Simulation summary

BaCu2ZrS4 (space group P2221) | DFT-HSE06 | calculated E_gap: 2.4 eV
BiBS3 (space group R-3) | DFT-HSE06 | calculated E_gap: 1.5 eV
HgZn3Te4 (space group I-42m) | r2SCAN+rVV10 | calculated E_gap: 1.1 eV
Al35Si2P35 (space group P3m1) | DFT-HSE06 | calculated E_gap: 2.1 eV
CaLa2Al2TiO9 (space group P3c1) | DFT-HSE06 | calculated E_gap: 4.8 eV
CaV3O6 (space group C2/m) | DFT-HSE06 | calculated E_gap: 1.7 eV
calcium orthostannate (space group Pbam) | G0W0 with spin-orbit coupling | calculated E_gap: 5.2 eV [measured: band gap 5.05 eV]
Cd6Zr7Tc(BO3)14 (space group R-3) | DFT-r2SCAN | calculated E_gap: 2.1 eV
MgCdTe2 (space group P-4m2) | DFT-r2SCAN | calculated E_gap: 2.0 eV
Ru22H3 (space group P2_1/m) | DFT-r2SCAN | calculated E_gap: 0.0 eV
NaScTe2 (space group R-3m) | G0W0 with spin-orbit coupling | calculated E_gap: 1.6 eV [measured: band gap 1.2 eV (powder, optical absorption)]
Gd8Fe7O24 (space group P-1) | DFT-r2SCAN | calculated E_gap: 0.6 eV